DFT results

r2SCAN run on RhCo [Pm-3m] (remark: doubtful: it includes the strain energy of another functional's geometry) finished: energy of formation = -0.01 eV per atom
PBEsol run on AsF6Li [R-3] (remark: without LO-TO splitting) finished: top optical phonon = 665 cm⁻¹ [experiment: highest zone-centre phonon 712 cm⁻¹ (powder, infrared absorption)]
PBEsol run on LiNbO3-type MnO3Sn, -1% (0001) biaxial strain finished: lattice constant a = 5.309 Å, lattice constant c = 14.23 Å, density = 6.355 g/cm³, mean distance to the nearest neighbour = 2.051 Å, shortest distance from Sn to its first shell of neighbours = 2.052 Å, longest distance from Sn to its first shell of neighbours = 2.129 Å
r²SCAN+rVV10 run on H2NiO2 [P-3m1], at 2 GPa finished: largest spin moment on one atom = 1.683 μB [experiment: H2NiO2 (beta, brucite type, P-3m1) at ambient pressure: ordered moment 2 μB (powder, for Ni, neutron diffraction)]
optB88-vdW run on t-Se, -3.6% (0001) biaxial strain finished: energy relative to the unstrained cell = 7.689 meV/atom, mean in-plane stress, positive in tension = -1.403 GPa
vdW-DF2 run on PtNiGeSi [Pmn21] (remark: doubtful: it includes the strain energy of another functional's geometry) finished: energy of formation = -0.05 eV per atom
HSE06@PBE run on Ga3NO3 [R-3m], +1% [11-20] uniaxial strain finished: computed band gap = 2.98 eV
PBE+D3(BJ) run on Hf2Se4Te2Zr [C2/m], +3% (100) biaxial strain finished: volume = 27.2 Å³ per atom
PBEsol run on Pr2CdTiO6 [Fm-3m] finished: energy of formation = -2.54 eV per atom
PBE run on O6TiZn2Zr [R-3], ordered, space group R-3, 0% unlike pairs finished: density = 5.352 g/cm³, mean distance to the nearest neighbour = 1.982 Å, lattice constant a = 5.275 Å, lattice constant c = 28.27 Å
PBEsol run on Mn2O7Ta2 [Fd-3m], AFM, alternating (001) planes finished: net moment = 0.00 μB per atom
PBEsol run on SnSi3O8 [P3] finished: volume = 17.6 Å³ per atom
PBE+D4 run on BiS3Sb [R3m] finished: energy of formation = -0.38 eV per atom
rSCAN run on CaIPSr [Pmm2], 1.5 GPa finished: computed band gap = 1.13 eV
PET-MAD-S 1.6 (machine-learned potential) run on As6B5Sc [Amm2] (remark: doubtful: it includes the strain energy of another functional's geometry) finished: energy of formation = 0.42 eV per atom
SevenNet-0 (machine-learned potential) run on Ni3TeO6 [R3], +2% biaxial strain in the (0001) plane finished: energy relative to the unstrained cell = 6.543 meV/atom, mean in-plane stress, positive in tension = 4.837 GPa
PBE+U run on Mg6O8V [I4/mmm] finished: lattice constant a = 6.027 Å, lattice constant c = 8.436 Å
PET-OMAD-S (machine-learned potential) run on Ga2Al3BSb6 [P3m1] finished: bulk modulus = 54 GPa
r2SCAN run on ThPd [Pnma], +1% biaxial strain in the (001) plane finished: volume = 24.5 Å³ per atom [experiment: unstrained ThPd (Pnma): volume 24.25 Å³/atom (diffraction)]
LAK run on C2NbTi [R-3m] finished: volume = 11.1 Å³ per atom
PBE+D3(BJ) run on BiVAs2Cl2 [Pm] finished: density = 5.614 g/cm³, mean distance to the nearest neighbour = 2.490 Å, lattice constant a = 6.102 Å, lattice constant b = 3.495 Å, lattice constant c = 6.667 Å, β of the conventional cell = 90.91 °
PBEsol run on Ti2SiPb [P-6m2], -1.5% biaxial strain in the (0001) plane finished: lattice constant a = 3.419 Å, lattice constant c = 7.476 Å, density = 7.262 g/cm³, mean distance to the nearest neighbour = 2.612 Å, shortest distance from Ti to its first shell of neighbours = 2.494 Å, longest distance from Ti to its first shell of neighbours = 2.494 Å
PBEsol run on MgO3Zr [I4/mcm] (remark: doubtful) finished: hole mass (harmonic mean over directions) = 0.819 m_e
PBEsol run on LaPt5 [P6/mmm], +1.5% (0001) biaxial strain finished: energy relative to the unstrained cell = 8.538 meV/atom, mean in-plane stress, positive in tension = 4.927 GPa
PBE run on m-Li2O3Zr, -1.5% (001) biaxial strain finished: volume = 10.1 Å³ per atom
PET-MAD-S 1.6 (machine-learned potential) run on Nb3P5Ta2 [P-6m2] finished: bulk modulus = 169 GPa
PET-OMAD-S (machine-learned potential) run on Ag11CuSn4 [Fmm2] finished: shear modulus (Hill average) = 26.52 GPa, Young's modulus (Hill average) = 72.66 GPa, Poisson's ratio (Hill average) = 0.370, longitudinal speed of sound in a polycrystal = 3.569 km/s, transverse speed of sound in a polycrystal = 1.623 km/s, elastic Debye temperature = 208.7 K
PBE run on Pb2W [P6222] finished: density of states within about 0.2 eV of the Fermi level = 0.700 states/eV per atom, shear modulus (Hill average) = 30.30 GPa, Young's modulus (Hill average) = 81.91 GPa, elastic constant C11 = 116.2 GPa, elastic constant C12 = 63.29 GPa, elastic constant C13 = 79.79 GPa
PBEsol run on BrCdCsI2 [Pmm2] finished: density = 5.126 g/cm³, mean distance to the nearest neighbour = 3.061 Å
PET-OMat-S (machine-learned potential) run on PdTaNbSe6, sheet, +2.4% biaxial strain in its plane finished: energy relative to the unstrained cell = 10.76 meV/atom, mean in-plane stress, positive in tension = 1.939 N/m
PBEsol run on AlSnSr [P-6m2] finished: elastic Debye temperature = 277.1 K
PBE+D3(BJ) run on 1T-HfSe2 [P-3m1], ε = +1.6% along [11-20], all other strain components zero finished: energy relative to the unstrained cell = 2.183 meV/atom, uniaxial stress, positive in tension = 1.847 GPa